DFT results

When kotulskite (PdTe) in #194 (at 1 GPa) is calculated with DFT (PBEsol), the near-Fermi-level density of states (DOS, window half-width ≈ 0.2 eV) is 0.468 states/eV per atom, the average electron speed at the Fermi level is 6.030 10⁵ m/s, the ω$_p$ ∥ c is 6.847 eV, the (ρλ)_avg over directions is 9.297 10⁻¹⁶ Ω m², the bulk resistivity × MFP, basal plane is 11.49 10⁻¹⁶ Ω m² and the product of resistivity and electron mean free path along the c direction is 6.729 10⁻¹⁶ Ω m².
When WC-type TaC in #187 is calculated with DFT (PBE), the near-Fermi-level density of states (DOS, window half-width ≈ 0.2 eV) is 0.823 states/eV per atom and the average electron speed at the Fermi level is 3.663 10⁵ m/s.
In experiments on unstrained AlAs (F-43m), the thermal conductivity is 98 W/(m K) (300 K). When zinc-blende AlAs in #216 (-3.6% uniaxial strain along [110]) is calculated with DFT (PBEsol), the lowest q = 0 optical phonon frequency ν$_{opt}$ (minus sign if imaginary) is 356.9 cm-1, the lattice thermal conductivity at 300 K, averaged over x, y and z is 68.64 W m-1 K-1 and the κ$_l$,avg (300 K, no isotope scattering) is 68.64 W m-1 K-1.
We ran DFT (PBEsol) on Li$_8$ICl$_7$ in #225 and found that its average volume per atom is 18 Å³ per atom.
We ran GFN1-xTB (tight binding) on B2NAs in P-4m2 (at 6 GPa) and found that its average volume per atom is 9 Å³ per atom.
When PtCu in #187 is calculated with DFT (PBEsol) (remark: doubtful), the near-Fermi-level density of states (DOS, window half-width ≈ 0.2 eV) is 0.426 states/eV per atom.
In the lab, ZnO (Fm-3m) shows a = 4.275 Å (rocksalt, high-pressure phase, X-ray diffraction) and a density of 6.91 g/cm³ (rock salt). We ran DFT (PBEsol) on rock-salt ZnO in Fm-3m and found that its lattice constant a is 4.274 angstrom, its mass per unit volume is 6.923 g/cm^3, its average nearest-neighbor distance ⟨d$_{NN}$⟩ is 2.137 angstrom and its closest interatomic contact involving zinc is 2.137 angstrom.
We ran Stillinger-Weber (force field) on CdZnS$_2$ in #115 (remark: without LO-TO splitting) and found that its top zone-centre optical mode is 450 cm-1.
As measured, unstrained LaTe (NaCl type, Fm-3m) has a resistivity of 50 μΩ cm. We ran r2SCAN meta-GGA on rock-salt LaTe in Fm-3m (-3% biaxial strain in the (111) plane) and found that its ρ$_{ab}$ (phonon-limited, 300 K) is 25.29 uOhm cm, its phonon resistivity ρ$_{ph}$ parallel to c at T = 300 K is 24.87 uOhm cm, its total EPC strength λ is 0.401 and its electron MFP at 300 K is 6.029 nm.
We ran PET-OMat-S (machine-learned potential) on NiRhAl$_2$ in #123 and found that its E$_f$ is -0.8 eV atom⁻¹.
We ran PET-OMAD-S (machine-learned potential) on SrTl in #221 and found that its Hill-averaged shear modulus G$_H$ is 10.96 GPa, its Hill-averaged Young's modulus is 28.96 GPa, its elastic constant C$_{11}$ is 31.26 GPa, its elastic constant C$_{12}$ is 24.80 GPa, its elastic constant C$_{44}$ is 23.23 GPa and its Poisson's ratio (Hill) is 0.321.
We ran DFT (PBEsol) on WCu$_2$Pt in #123 (on the lattice of WMo2Pt) and found that its near-Fermi-level density of states (DOS, window half-width ≈ 0.2 eV) is 1.397 states/eV per atom, its average electron speed at the Fermi level is 2.464 10⁵ m/s, its orientationally averaged unscreened plasma frequency is 4.740 eV, its basal-plane Drude plasma energy ħω_p is 5.349 eV, its ω$_p$ ∥ c is 3.190 eV and its (ρλ)_avg over directions is 7.304 10⁻¹⁶ Ω m².